[DFT (PBEsol)] Sr2SnTiO6 in Fm-3m: mean atomic volume = 12.6 Å³/atom
[DFT (PBE)] β1-NiZn, uniaxial strain ∥ [110]: +0.5%: mean atomic volume = 12.1 Å³/atom [measured: unstrained NiZn (P4/mmm): volume = 12.19 Å³/atom (diffraction)]
[DFT (PBEsol)] BSbO4 in I41/amd: mean atomic volume = 9.1 Å³/atom
[DFT (PBEsol)] AlTi in P-6m2, ε_biax = +2% in the (0001) plane: mean atomic volume = 16.7 Å³/atom
[DFT (LDA)] AgH8InTl4 in Cmmm: mean atomic volume = 16.4 Å³/atom
[CHGNet 0.3.0 (machine-learned potential)] diamond (C): mean atomic volume = 5.7 Å³/atom [measured: volume = 5.67 Å³/atom (313 K, diffraction)]
[Stillinger-Weber (force field)] CdHgSe2 in P-4m2: mean atomic volume = 27.9 Å³/atom
[MACE-MPA-0 (machine-learned potential)] CuO5Zn4 in R3m: mean atomic volume = 12.3 Å³/atom
[DFT (PBEsol)] O6Si2Sn in C2: mean atomic volume = 14.2 Å³/atom
[DFT (PBE)] PW in Fm-3m: mean atomic volume = 15.3 Å³/atom [measured: PW (Pnma): volume = 14.39 Å³/atom (diffraction)]
[PET-MAD-S 1.6 (machine-learned potential)] NbSi2Ti in Immm, ε_biax = +1% in the (001) plane: mean atomic volume = 15.3 Å³/atom
[SevenNet-l3i5 (machine-learned potential)] Al4As3P in Pmm2, ε_biax = -2.4% in the (001) plane: mean atomic volume = 22.2 Å³/atom
[MACE-MPA-0 (machine-learned potential)] S2Se3TeZn6 in P3m1: mean atomic volume = 23.5 Å³/atom
[PET-OMat-S (machine-learned potential)] Ga2O7PSc in Cm, uniaxial strain ∥ [010]: +0.75%: mean atomic volume = 12.2 Å³/atom
[RPBE] AlCu2InO4 in C2/m, ε_biax = +1% in the (001) plane: mean atomic volume = 12.8 Å³/atom
[PET-OMat-S (machine-learned potential)] O6Si2Zr in C222, at 8 GPa: mean atomic volume = 16.0 Å³/atom